Simulation summary

With PET-OMAD-S (machine-learned potential), we obtain for cubic SnAgSc (space group F4̄3m) an E_form of -0.5 eV per atom. Calculations on tetragonal MoBaO₄ (at a pressure of 12 GPa) with PBEsol (remark: doubtful) yield a hole eff. mass (directional harmonic avg.) of 2.707 m_0. With PBEsol, we obtain for AlBP2 (space group P-4m2) (-2.25% biaxial strain in the (110) plane) an a-axis lattice constant of 3.465 Å, a cell length c of 5.097 Å, a ρ of 2.709 g/cm^3, a mean nearest-neighbour (NN) spacing of 2.093 Å, a minimum distance from Al to its nearest neighbors of 2.289 Å and a longest Al bond length in the first coordination shell of 2.289 Å. With PBE, we obtain for rhombohedral Sb (space group R-3m) (+1% biaxial strain in the (0001) plane) a minimum optical phonon frequency ω_min at the Γ point (imaginary modes negative) of 98.60 cm^-1. Calculations on hexagonal TaP (space group P6₃/mmc) with r2SCAN yield a c-axis resistivity–mean free path product of 19.39 10⁻¹⁶ Ω m². With PBE, we obtain for LiI (space group Fm-3m) (+2% uniaxial strain along [001], other dimensions held) a calculated direct band gap of 3.938 eV. In the lab, unstrained LiI (Fm-3m) shows a band gap of 5.9 eV. Calculations on orthorhombic HAlO₂ (space group Pmn2₁) ((001) in-plane biaxial strain of -1.5%) with PBE yield a calculated direct band gap of 6.076 eV. With PBEsol, we obtain for Pt (space group Fm-3m) a ρ of 21.55 g/cm^3, a mean nearest-neighbour (NN) spacing of 2.770 Å, an a-axis lattice constant of 3.918 Å and a Pt-site bond length averaged over the 12 nearest neighbours of 2.770 Å. When it is measured, the density is 21.44 g/cm³ (fcc, 298 K) and a = 3.92 Å (fcc). With PET-OMat-S (machine-learned potential), we obtain for TaNb2C3 (space group P-3m1) an incompressibility of 294 GPa. Calculations on 2H-SiC ((101̄0) in-plane biaxial strain of -0.5%) with PBEsol yield a calculated bandgap of 2.1 eV. As measured, unstrained SiC (2H, P63mc) has a band gap of 3.2 eV. With HSE03, we obtain for wurtzite BeO (space group P63mc) (at 10 GPa) a calculated direct band gap of 9.729 eV. In the lab, BeO (wurtzite, P63mc) at ambient pressure shows a band gap of 10.6 eV. With SevenNet-0 (machine-learned potential), we obtain for tetragonal BiMgK (space group P4/nmm) an E_form of -0.5 eV per atom. Calculations on half-Heusler SnNiTi (at a pressure of 7.5 GPa) with MS2 yield an electron effective mass of 0.66 m_0. Measurements on SnNiTi (half-Heusler, F-43m) find an electron mass of 1.9 m_e (polycrystal, 1.3e+19 carriers per cm³, 298 K, density-of-states, derived from Seebeck coefficient and carrier density, minor Ti6Sn5 and Sn phases, Seebeck and Hall). With PET-OMat-S+D3(BJ) (machine-learned potential), we obtain for tetragonal GaYN₂ (space group P4̄m2) an E_form of -0.9 eV per atom. Calculations on antifluorite Na₂Te (at a pressure of 4.5 GPa) with GLLB-SC yield a calculated bandgap of 5.0 eV. With PET-OMAD-S (machine-learned potential), we obtain for tetragonal Zn₂SeTe (space group P4̄m2) an incompressibility of 55 GPa. Calculations on elpasolite YNaCs₂Br₆ (space group Fm3̄m) with PBEsol yield a Voigt-Reuss-Hill Poisson ratio ν_VRH of 0.276, a polycrystalline P-wave velocity of 2.727 km s⁻¹, a polycrystalline transverse sound velocity of 1.516 km s⁻¹ and a Debye temperature from elastic constants of 153.1 K. Calculations on TiMoN2 (space group P-6m2) with r2SCAN (remark: doubtful) yield an electron-phonon resistivity at 300 K of 43 μΩ·cm. With PBEsol, we obtain for trigonal Al₂GaSb₃ (space group P3m1) a minimum optical phonon frequency ω_min at the Γ point (imaginary modes negative) of 42.54 cm^-1, an average κL at 300 K of 31.78 W/m-K, a basal-plane (⊥ c) lattice thermal conductivity at T = 300 K of 33.75 W/m-K, a lattice thermal conductivity in the c direction at 300 K of 27.84 W/m-K and a Tr(κL)/3 at 300 K with zero isotopic mass variance of 32.36 W/m-K. With r2SCAN, we obtain for tetragonal Al₃Ag (space group I4/mmm) an electron-phonon resistivity at 300 K of 6 μΩ·cm. Calculations on zinc-blende CuBr (at a pressure of 2 GPa) with PBEsol yield an average volume per atom of 21 A^3/atom. Experiment gives CuBr (F-43m) at ambient pressure a volume of 23.03 Å³/atom (diffraction). With PBEsol, we obtain for alpha-quartz SiO2 (space group P3221) a minimum optical phonon frequency ω_min at the Γ point (imaginary modes negative) of 121.6 cm^-1, an average κL at 300 K of 5.071 W/m-K, a basal-plane (⊥ c) lattice thermal conductivity at T = 300 K of 4.044 W/m-K, a lattice thermal conductivity in the c direction at 300 K of 7.126 W/m-K and a Tr(κL)/3 at 300 K with zero isotopic mass variance of 5.082 W/m-K. As measured, SiO2 (P3221) has a thermal conductivity of 8.8 W/(m K) (quartz, 283 K), a thermal conductivity of 6.8 W/(m K) (α-quartz, single crystal, in the basal plane, 273 K) and a thermal conductivity of 10.4 W/(m K) (along c, 300 K, TPRC recommended value from measurements). With PW91, we obtain for cubic Hf₃ZrN₄ (space group Pm3̄m) an incompressibility of 267 GPa. With PBEsol, we obtain for cubic Mo (space group Im3̄m) (+1% [111] uniaxial strain) an electron-phonon resistivity at 300 K of 5 μΩ·cm. In the lab, unstrained Mo (Im-3m) shows a resistivity of 5.34 μΩ cm (polycrystal, 293 K, handbook value). With PET-OMAD-S (machine-learned potential), we obtain for CaNi2Si2 (space group I4/mmm) a Voigt–Reuss–Hill shear modulus of 51.58 GPa, a Young's modulus (Voigt–Reuss–Hill average) of 133.5 GPa, a single-crystal elastic constant C11 of 187.9 GPa, a single-crystal elastic constant C12 of 41.46 GPa, a single-crystal elastic constant C13 of 86.93 GPa and a single-crystal elastic constant C33 of 169.1 GPa. Calculations on tetragonal KRbF₂ (space group P4/mmm) with PBEsol yield an average volume per atom of 20 A^3/atom. With PBE, we obtain for alpha-alane (AlH₃) (at a pressure of 6 GPa) a calculated direct band gap of 2.960 eV. Measurements on AlH3 (R-3c) at ambient pressure find an optical gap of 3.72 eV (powder, UV-vis diffuse reflectance absorption edge). Calculations on monoclinic Cd₂SeS (space group Cm) with PBEsol yield a mean nearest-neighbour (NN) distance of selenium for a coordination number of 4 of 2.624 Å and a mean nearest-neighbour (NN) distance of sulfur for a coordination number of 4 of 2.541 Å. With EAM (force field), we obtain for tetragonal Cu₂AlTi (space group P4mm) a single-crystal elastic constant C44 of 57.22 GPa, a Voigt-Reuss-Hill Poisson ratio ν_VRH of 0.366, a polycrystalline P-wave velocity of 4.584 km s⁻¹, a polycrystalline transverse sound velocity of 2.110 km s⁻¹ and a Debye temperature from elastic constants of 288.9 K. With PBEsol, we obtain for tetragonal MgSrO₂ (space group P4/mmm) an incompressibility of 112 GPa. With PBEsol, we obtain for α-Zr (space group P63/mmc) (+2.4% uniaxial strain along [11-20]) a density of states within about 0.2 eV of the Fermi energy of 1.047 states/eV per atom, an isotropically averaged Drude plasma energy of 4.182 eV, a direction-averaged resistivity scaling figure of merit (ρ0λ) of 12.09 10⁻¹⁶ Ω m², an E_strained − E_unstrained of 2.871 meV per atom and an applied uniaxial stress (σ > 0 for tension) of 1.661 GPa. Calculations on rock-salt SnAs (space group Fm3̄m) with PET-OMAD-S (machine-learned potential) yield an average volume per atom of 23 A^3/atom.